Bi2TaNbO8 (space group P2) by HSEsol+SOC => cell volume per atom 12.9 Å³ per atom
CCaMnO$_{6}$Si (space group R3) by GGA-PBEsol => bulk modulus K 87 GPa
Ag$_{5}$Mg (space group R32) by HSE => computed band gap 0.00 eV
cristobalite-type BPO4 (space group I-4), at 4 GPa by DFT-LDA => cell volume per atom 9.6 Å³ per atom [lab value: BPO4 (I-4) at ambient pressure: volume = 10.38 Å³/atom (diffraction)]
CaCo$_{2}$SbSi (space group I4mm), -2.4% biaxial strain parallel to (001) by GGA-PBEsol (remark: without LO-TO splitting) => highest phonon wavenumber at q = 0 (without LO–TO splitting) 415 cm^-1
ordered CdS$_{0.2}$Se$_{0.6}$Te$_{0.2}$ (space group R3m), under uniaxial strain of -1.2% in the [11$\bar{2}$0] direction by Stillinger-Weber (force field) (remark: without LO-TO splitting) => highest phonon wavenumber at q = 0 (without LO–TO splitting) 354 cm^-1
CdSSeSn (space group P$\bar{6}$m2) by PET-MAD-S 1.6 (machine-learned potential) => wavenumber of the lowest-lying optical phonon at the Brillouin zone centre (negative if imaginary) 31.03 cm^-1
HfO$_{9}$Pb$_{3}$Zr$_{2}$ (space group P3m1) by MS2 (remark: doubtful: it includes the strain energy of another functional's geometry) => ΔE$_{f}$ -2.67 eV/atom
ordered In$_{0.25}$Ga$_{0.75}$As$_{0.5}$Sb$_{0.5}$ (space group R3m), cell parameters taken from InAl$_{3}$As$_{2}$Sb$_{2}$ by DFT-LDA => N(E) within ~0.2 eV of E$_{F}$ 0.034 states/eV per atom
FLaO$_{3}$Se (space group P$\bar{1}$) by GGA-PBEsol => cell volume per atom 19.1 Å³ per atom
Al$_{2}$Ir$_{3}$Mn (space group P$\bar{3}$m1) by HSE => magnetization M 0.75 μ_B/atom
BrCl$_{2}$Sc (space group C2/m) by r2SCAN+D3(BJ) => cell volume per atom 27.3 Å³ per atom
Ga$_{2}$IrSc (space group Cmcm), P = 4.5 GPa by DFT-LDA => computed band gap 0.00 eV
ordered In$_{0.25}$Ga$_{0.75}$P$_{0.25}$As$_{0.75}$ (space group R3m), under uniaxial strain of +3% in the [1$\bar{1}$00] direction by HSE => computed E$_{g}$^dir 0.671 eV
Cs$_{4}$Li$_{4}$PoTe$_{3}$ (space group I4mm) by HSE => computed band gap 2.84 eV
FeMnNb$_{4}$Ta$_{4}$ (space group Cmmm) by r²SCAN => cell volume per atom 16.4 Å³ per atom
I$_{6}$InLuRb$_{2}$ (space group Fm$\bar{3}$m) by LDA (VWN) => hole effective mass (harmonic mean over directions) 0.481 m0
ordered Ga$_{0.5}$Al$_{0.5}$N (space group P4/mmm), under uniaxial strain of -3% in the [100] direction by SCAN0 => computed E$_{g}$^dir 4.914 eV
Na$_{2}$Sb$_{2}$Th (space group P$\bar{3}$m1) by PBEsol+D4+SOC => elastic modulus C$_{33}$ 53.74 GPa, elastic modulus C$_{44}$ 21.66 GPa, Hill-averaged Poisson ratio 0.280, v$_{L}$ (polycrystal) 3.421 km/s, shear sound speed (polycrystalline) 1.891 km/s, Debye temperature from elastic constants 201.4 K
IrNa$_{4}$O$_{4}$ (space group C2/m) by MACE-MPA-0 (machine-learned potential) => cell volume per atom 15.0 Å³ per atom
Cu$_{4}$Ti$_{3}$ (space group I4/mmm), +2% biaxial strain parallel to (001) by MS-B86bl => N(E) within ~0.2 eV of E$_{F}$ 0.420 states/eV per atom, spin polarisation near the Fermi level -3.81 %, largest local magnetic moment (spin contribution) 0.330 μB [lab value: unstrained Cu4Ti3 (I4/mmm): ordered moment = 0.17 μB (single crystal, for Ti, 5 K, single-crystal neutron diffraction)]
HfN$_{6}$WZr$_{4}$ (space group P3m1) by r²SCAN (remark: doubtful) => ρ$_{ab}$ (phonon-limited, 300 K) 81.14 μΩ cm, phonon contribution to the c-axis resistivity at room temperature 125.5 μΩ cm, e-ph coupling constant 0.409, electronic mean free path at room temperature 9.124 nm
AsIrTe (space group P2$_{1}$3) by r²SCAN => bulk modulus K 153 GPa
NaMgP (space group P4/nmm) by r²SCAN => ΔE$_{f}$ -0.77 eV/atom
Sb$_{2}$SnSrZn (space group Cmc2$_{1}$) by r²SCAN (remark: doubtful: it relaxed to a cell whose proportions differ from the given one's by over 8%; without LO-TO splitting) => highest phonon wavenumber at q = 0 (without LO–TO splitting) 156 cm^-1
B1 BaO by r2SCAN+D4 => cell volume per atom 21.1 Å³ per atom
LiFe2SiP (space group I4mm) by SevenNet-l3i5 (machine-learned potential) => cell volume per atom 13.4 Å³ per atom
Cu2ZnSnSe2S2 (space group Pmn21) by r²SCAN => highest phonon frequency at q = 0 for the cell used in the calculation 327.8 cm^-1, enthalpy of mixing ΔH$_{mix}$ from the Pmn21 end members Cu$_{2}$ZnSnS$_{4}$ and Cu$_{2}$ZnSnSe$_{4}$ 8.098 meV per atom
ClH$_{2}$Se (space group P1), P = 4 GPa by rVV10 (remark: without LO-TO splitting) => highest phonon wavenumber at q = 0 (without LO–TO splitting) 2222 cm^-1
ordered Zr$_{0.5}$Ti$_{0.5}$N (space group R$\bar{3}$m) by GGA-PBEsol => intrinsic resistivity at 300 K 15.4 μΩ cm
Ir$_{2}$RuW (space group P4/mmm) by r²SCAN => ρ$_{ab}$ (phonon-limited, 300 K) 11.13 μΩ cm, phonon contribution to the c-axis resistivity at room temperature 9.677 μΩ cm, e-ph coupling constant 0.321, electronic mean free path at room temperature 12.70 nm
BrHHfTe (space group R3m) by HSE06+D3(BJ) => computed band gap 2.06 eV